Calculated properties

Calculations on CrSBr (chromium sulfide bromide) [No. 59] with r2SCAN meta-GGA (remark: the magnetic order is undecided) yield a maximum atomic magnetic moment μ_max of 2.79 μB, a magnetization of 0.50 T and a lowest energy among non-FM spin configurations, referenced to FM of 0.0 meV per magnetic atom. Measurements on CrSBr (Pmmn) find an ordered moment of 3.09 μB (for Cr, at 1.8 K, by neutron diffraction, on a powder) and a saturation moment per atom of 0.9167 μB (orthorhombic layered van der Waals, single crystal, in a saturating field, magnetization).
Calculations on BaPdO2 [No. 63] with HSE06 hybrid DFT yield a calculated Eg of 3.41 eV.
With r2SCAN meta-GGA, we obtain for PdSi3As4 [No. 121] a formation energy of -0.05 eV per atom.
With r²SCAN+rVV10, we obtain for CsNa2PS4 [No. 121] an average volume per atom of 26.6 A^3/atom.
Calculations on Na2AgSbS3 [P21/m] with r2SCAN meta-GGA yield a calculated Eg of 2.22 eV.
With GGA-PBEsol, we obtain for ThCo2H6 [No. 191] a formation energy of -0.43 eV per atom.
With GGA-PBEsol, we obtain for CuS (copper(II) sulfide) [No. 166] an average volume per atom of 16.8 A^3/atom. Experiment gives CuS (P63/mmc) a volume of 16.97 Å³/atom (diffraction).
Calculations on ZrTi(CN2)N2 [No. 156] with r²SCAN, of the electrons alone, at long wavelengths yield a Δn of 0.253 and a real part of the refractive index of 2.750.
Calculations on Bi2CdS4 [No. 227] with GGA-PBEsol yield a volumetric mass density of 5.93 g/cm3.
Calculations on TlAlF4 [Cmcm] with HSE06, of the electrons alone, at long wavelengths yield a Δn of 0.110 and a real part of the refractive index of 1.572.
With r2SCAN meta-GGA, we obtain for NaScTe2 [I41/amd] a magnetization M of 0.00 μB per atom.
With anisotropic Eliashberg theory in PBEsol, we obtain for V3Re4Si [No. 229] a superconducting transition temperature from anisotropic Eliashberg theory of 0.0 K.
Calculations on Ruddlesden-Popper barium orthoplumbate with r²SCAN+rVV10 yield a volumetric mass density of 7.37 g/cm3, a signed distance to the hull of all other phases (positive above) of -21 meV atom⁻¹ and an energy of cohesion of 4.97 eV per atom. Experiment gives Ba2PbO4 (I4/mmm) a density of 7.34 g/cm³ (tetragonal).
With r2SCAN meta-GGA, we obtain for GaGeP [No. 31] a conduction-band density of states effective mass of 0.93 mₑ, a smallest principal value of the conduction-band effective mass tensor of 0.19 mₑ, a m*e along the heaviest axis of 0.31 mₑ, a CB to CB+1 separation ΔE at the CBM k-point of 0.00 eV, a density of states effective mass of holes mdh of 0.72 mₑ and a minimum eigenvalue of the hole effective-mass tensor of 0.09 mₑ.
Calculations on Li2MgSi [No. 216] with r2SCAN meta-GGA yield a calculated Eg of 0.30 eV.
Calculations on Zr2Pt2InSb [No. 115] with r2SCAN meta-GGA yield a conduction-band effective mass of 1.03 mₑ.
With r2SCAN meta-GGA, we obtain for KAlW2O8 [P-3m1] a volumetric mass density of 4.96 g/cm3, a signed distance to the hull of all other phases (positive above) of 11 meV atom⁻¹ and an energy of cohesion of 6.15 eV per atom.
Calculations on NaPH2 (sodium dihydrogen phosphide) [No. 11] with r²SCAN+rVV10 yield a formation energy of -0.26 eV per atom.
Calculations on PaFe2Si2 [I4/mmm] with GGA-PBE yield an average volume per atom of 14.8 A^3/atom.
Calculations on YRhP [No. 187] with GGA-PBEsol yield an average volume per atom of 18.0 A^3/atom.
Calculations on 1T-titanium disulfide [No. 164] with r²SCAN+D4 yield a formation energy of -1.52 eV per atom. Experiment gives TiS2 (P-3m1) a formation enthalpy of -407.1 kJ/mol (hexagonal, 298 K).
With PBEsol, quasi-harmonic to first order, we obtain for PtS-type platinum(II) oxide a mean linear thermal expansivity at 300 K calculated with the PBEsol functional of 5.2 ppm/K, an average αL (PBEsol, 300–1000 K) of 6.6 ppm/K and a GGA-PBEsol mean Grüneisen coefficient at 300 K of 1.25.
With r2SCAN meta-GGA, we obtain for NaHgF3 [No. 131] an average volume per atom of 20.4 A^3/atom.
Calculations on (HF)4(ClF) [No. 79] with r²SCAN+D4 yield an average volume per atom of 14.1 A^3/atom.